GdGa3(BO3)4 (R32): theory against experiment

### Highest zone-center phonon (calculated without LO-TO splitting)
| source | value | notes |
|---|---|---|
| experiment | 1343 cm⁻¹ | powder, IR absorption in KBr |
| r²SCAN | 1328 cm⁻¹ | calculated |